First-principles data

We ran HSE06 on a (100) slab of monoclinic La$_{3}$InSn$_{3}$ (C2/m) (11.4 Å thick film) and found that its calculated band gap is 0.0 eV. We ran DD-r2SCANH on $\mathrm{F_{i}}^{0}$ in rhombohedral RaB$_{2}$PbO$_{6}$ (R$\bar{3}$) (cell size N$_{atoms}$ = 30) and found that its calculated gap between filled and empty levels is 1.541 eV, its net spin moment of the cell is 1 μB and its largest spin moment on one atom is 0.313 μB. We ran TASK on a neutral P vacancy in CdSiP2 (I-42d) (40-atom cell) and found that its calculated widest gap near the Fermi level is 0.994 eV and its calculated gap between filled and empty levels is 0.000 eV. When undoped CdSiP2 (chalcopyrite, I-42d) is measured, the band gap is 2.34 eV (single crystal, 300 K, optical absorption edge). We ran HSE06 on a (100) slab of tetragonal BaRh$_{2}$GeP (I4mm) (8.0 Å thick film) (remark: doubtful: it includes the strain energy of another functional's geometry) and found that its surface energy is 1.2 J/m². We ran WC on $\mathrm{Vac_{Cd}}^{0}$ (site 5 of 5) in monoclinic Mg$_{2}$Cd$_{5}$S$_{5}$Se$_{2}$ (Cm) (cell size N$_{atoms}$ = 28) and found that its calculated widest gap near the Fermi level is 1.507 eV and its calculated gap between filled and empty levels is 0.000 eV. When $\mathrm{Cd_{Al}}$ in tetragonal BiAlO$_{3}$ (P4mm) (1 of 8 replaced) is calculated with PBEsol, the substitution energy is 6.7 eV. We ran PBEsol on a neutral Se-on-S antisite (site 3 of 4) in Pb7S4Se3 (P1) (28-atom cell) (remark: doubtful: the cell, or its vacuum, may be too small for this result) and found that its mean outward shift of the defect site's first shell of neighbours is 0.028 Å. We ran r2SCAN on a neutral H interstitial in Ca2La3Sn3 (P63/mcm) (32-atom cell) and found that its largest shift of a host atom is 0.085 Å. When the (100) surface of MgPtPd4 (Cmmm) (3.9 Å film) is calculated with HISS (remark: doubtful: it includes the strain energy of another functional's geometry), the surface energy is 1.5 J/m². We ran r2SCAN on a (100) slab of tetragonal NbPd$_{8}$ (I4/mmm) (12.4 Å thick film) and found that its density of states within about 0.2 eV of the Fermi level is 0.835 states/eV per atom. When a (100) slab of orthorhombic CsGaH$_{4}$ (Pnma) (14.8 Å thick film) is calculated with HSE06, the ionization potential is 6.8 eV. When rhombohedral PtAuAg$_{2}$ (R$\bar{3}$m) is calculated with PBEsol (remark: doubtful), the density of states within about 0.4 eV of the Fermi level is 0.372 states/eV per atom. We ran AM05 on $\mathrm{Vac_{Ba}}^{0}$ in triclinic BaMg$_{3}$Ga$_{2}$ (P$\bar{1}$) (36 atoms per supercell, pure elements as reference) (remark: doubtful: it includes the strain energy of another functional's geometry) and found that its defect formation energy is 3.6 eV. We ran N12 on monoclinic ordered Bi$_{3}$Te$_{3.5}$S$_{0.5}$ (Cm) (remark: doubtful: it includes the strain energy of another functional's geometry) and found that its energy of mixing from Bi3Te4 and Bi3S4 in the R-3m structure is 15.29 meV/atom. We ran r2SCAN+rVV10 on a (100) slab of monoclinic ScInCrF$_{6}$ (C2) (5.8 Å thick film) and found that its electron affinity is 2.5 eV. When a (110) slab of cubic CoAgAl$_{2}$ (Fm$\bar{3}$m) (6.4 Å thick film) is calculated with PET-OMat-S (machine-learned potential), the surface energy is 1.0 J/m². When orthorhombic La$_{2}$In (Pnma) is calculated with PBEsol, the volume is 31 Å³ per atom. When orthorhombic ordered In$_{0.25}$Ga$_{0.75}$P (Amm2) is calculated with PBEsol0, the calculated widest gap near the Fermi level is 2.461 eV and the calculated gap between filled and empty levels is 2.461 eV. We ran PBEsol+D3 on a (11$\bar{2}$0) slab of trigonal Al$_{2}$B$_{2}$P$_{3}$As (P3m1) (7.0 Å thick film) (remark: doubtful: it includes the strain energy of another functional's geometry) and found that its surface energy is 0.7 J/m². We ran r2SCAN on a (101) slab of tetragonal Ta$_{4}$IrCo (P4/mcc) (3.9 Å thick film) and found that its surface energy is 2.9 J/m². We ran PBEsol on $\mathrm{Vac_{Zn}}^{0}$ (next to 4 Ir, 1 Sr and 5 Zn) in monoclinic SrIr$_{5}$Zn$_{7}$ (C2) (26 atoms per supercell, pure elements as reference) and found that its defect formation energy is 1.4 eV. When O substituting for C (next to 5 Nb and 1 Ti) in TiNb2WC2 (Pm) (1 in 8) is calculated with r2SCAN, the density of states within about 0.4 eV of the Fermi level is 0.400 states/eV per atom. When Sc substituting for Sn in ZnSnBi2 (I-42d) (1 in 8) is calculated with LDA (remark: doubtful: it includes the strain energy of another functional's geometry), the substitution energy is -0.1 eV. When a (001) slab of orthorhombic Pb$_{2}$SnS$_{3}$ (Immm) (18.6 Å thick film) is calculated with TPSS, the work function is 3.8 eV. When Ga substituting for In in Th2Pd2In (P4/mbm) (1 in 6) is calculated with r2SCAN, the density of states within about 0.4 eV of the Fermi level is 0.656 states/eV per atom. We ran PBEsol+D3(BJ) on rhombohedral Rb$_{4}$CdP$_{2}$ (R$\bar{3}$m) and found that its hole mass (harmonic mean over directions) is 1.684 m_e, its shear modulus (Hill average) is 9.19 GPa, its Young's modulus (Hill average) is 24.06 GPa, its elastic constant C11 is 35.94 GPa, its elastic constant C12 is 15.86 GPa and its elastic constant C13 is 10.64 GPa. We ran SevenNet-0 (machine-learned potential) on rhombohedral RbAu$_{3}$Sn (R3m) and found that its volume is 30 Å³ per atom. We ran r2SCAN on orthorhombic W$_{2}$TiMoSi$_{4}$ (Pmm2) and found that its lattice constant a is 3.150 Å, its lattice constant b is 7.372 Å and its lattice constant c is 10.18 Å. When $\mathrm{Vac_{Te}}^{0}$ (site 2 of 4) in triclinic HfZr$_{2}$NbTe$_{8}$ (P$\bar{1}$) (cell size N$_{atoms}$ = 24) is calculated with optB88-vdW, the density of states within about 0.4 eV of the Fermi level is 0.472 states/eV per atom. When hexagonal Mo$_{3}$Ru$_{2}$Ni (P$\bar{6}$m2) is calculated with r2SCAN, the density of states within about 0.2 eV of the Fermi level is 0.812 states/eV per atom. We ran vdW-DF on $\mathrm{Ga_{Sn}}$ in cubic Mg$_{3}$Au$_{4}$Sn (Im$\bar{3}$m) (1 of 4 replaced) and found that its density of states within about 0.4 eV of the Fermi level is 0.288 states/eV per atom. When FeGe3 (P-1) is calculated with r2SCAN+rVV10 (remark: doubtful: it includes the strain energy of another functional's geometry), the energy of formation is 0.2 eV per atom.